compound, space group, case, method, remark, result, experiment
TaWN2, Cm, -, GGA-PBE, -, density of states within about 0.2 eV of the Fermi level 0.515 states/eV per atom, -
TiWO5, Pmn21, (001) in-plane biaxial strain of -2.4%, r²SCAN, -, longest distance from O to its first shell of neighbours 2.034 Å; strain normal to the (001) plane 2.123 %, -
BaAl2ZrO6, P21/m, -, MACE-MPA-0 (machine-learned potential), -, lowest optical phonon at the zone centre (negative if imaginary) -216.8 cm⁻¹, -
CsGeI2Br, C2, -, SCAN, doubtful: it includes the strain energy of another functional's geometry, energy relative to the Pmmm order 7.992 meV/atom, -
orthorhombic perovskite BaTiO3, -, (010) in-plane biaxial strain of -0.75%, GGA-PBEsol, -, volume 12.5 Å³/atom, unstrained BaTiO3 (Amm2): volume = 12.87 Å³/atom (diffraction)
WMo3S5Se3, Pm, -, PBE+D3(BJ), -, lowest optical phonon at the zone centre (negative if imaginary) 30.49 cm⁻¹; mean electronic relative permittivity 13.02; long-wavelength refractive index (mean over directions) 3.608, -
ordered Ta0.5Nb0.5I4, P422, -, GGA-PBEsol, doubtful, mean distance to the nearest neighbour 2.912 Å, -
Al2NbSbO8, Cm, -, GGA-PBEsol, -, static dielectric constant 12.4, -
Cd5HgSe6, P3m1, -, LAK, -, computed band gap 0.91 eV, -
AuInClBr, Amm2, -, rev-vdW-DF2, -, volume 25.0 Å³/atom, -
Ru2RhCo, P2/m, -, rVV10, -, volume 13.5 Å³/atom, -
LiSbHf2O6, I-42m, at a pressure of 2 GPa, HSE06@PBE, -, computed band gap 2.74 eV, -
LuGe2TaO6, Fm-3m, -, GGA-PBE, -, mean electron effective mass 0.28 m_e, -
NbC, P-6m2, -, PET-OMat-S (machine-learned potential), -, volume 11.8 Å³/atom, NbC (Fm-3m): volume = 11.16 Å³/atom (diffraction)
Sb2SSeTe, R3m, (0001) in-plane biaxial strain of -0.75%, GW (G0W0 from PBE), -, computed smallest direct gap 0.669 eV, -
Na2CoMnO4, P-3m1, -, SevenNet-0 (machine-learned potential), without LO-TO splitting, highest zone-center phonon frequency 473 cm-1, -
CoNi2Si6, I4/mmm, at a pressure of 1.5 GPa, GGA-PBEsol, -, volume 12.6 Å³/atom, -
Sr3ZrTiRuO9, P3m1, uniaxially strained by -0.8% along [0001], GGA-PBEsol, -, computed band gap 0.00 eV, -
ordered AlTe0.5Se0.5, P3m1, -, PET-OMAD-S+D3(BJ) (machine-learned potential), -, formation energy -0.38 eV/atom, -
TaW2MoSe8, Pmm2, -, GFN1-xTB (tight binding), -, density of states within about 0.4 eV of the Fermi level 0.291 states/eV per atom; shear modulus (Hill average) 32.00 GPa; Young's modulus (Hill average) 79.93 GPa; Poisson's ratio (Hill average) 0.249, -
LaMnCo, Imma, "(001) in-plane biaxial strain of +3%, no out-of-plane cell relaxation", GGA-PBE, -, "density of states within about 0.2 eV of the Fermi level 1.017 states/eV per atom; spin polarisation near the Fermi level -23.29 %; largest spin moment on one atom 3.028 μB; energy relative to the unstrained cell 14.75 meV/atom; mean in-plane stress, positive in tension 3.919 GPa", -
Hg5S3Se2, R3m, -, MACE-MPA-0 (machine-learned potential), without LO-TO splitting, highest zone-center phonon frequency 251 cm-1, -
L12 NiAu3, Pm-3m, -, WC, -, formation energy 0.15 eV/atom, -
AlSc2Ga3N6, P3m1, -, GGA-PBEsol, -, mean electron effective mass 0.42 m_e, -
LuAg, Pm-3m, -, WC, -, density of states within about 0.2 eV of the Fermi level 0.525 states/eV per atom; mean Fermi velocity 6.346 10⁵ m/s; shear modulus (Hill average) 38.58 GPa; Young's modulus (Hill average) 101.9 GPa; elastic constant C11 128.2 GPa; elastic constant C12 77.48 GPa, -
Cr5B2Si, I4/mcm, -, GGA-PBE, -, largest spin moment on one atom 0.000 μB, -
Sr3HfTi2O9, P4/mmm, "uniaxially strained by +2.4% along [001], zero transverse strain", r²SCAN, -, "hole mass (harmonic mean over directions) 1.675 m_e; energy relative to the unstrained cell 7.199 meV/atom; uniaxial stress, positive in tension 7.666 GPa", -
K2CaSiO4, I-42m, -, SevenNet-0 (machine-learned potential), -, volume 16.7 Å³/atom, -
K2Be2AsP, P-6m2, -, PET-OMAD-S (machine-learned potential), -, volume 21.2 Å³/atom, -
Dy2MnSbO7, Imma, -, PBE+U, -, lattice constant a 7.125 Å; lattice constant b 7.475 Å; lattice constant c 10.34 Å, -
alpha-Ta2C, P-3m1, -, PET-MAD-S 1.6 (machine-learned potential), without LO-TO splitting, highest zone-center phonon frequency 606 cm-1, -
Cd3HgSe2Te2, Pmm2, -, GGA-PBE, -, formation energy -0.43 eV/atom, -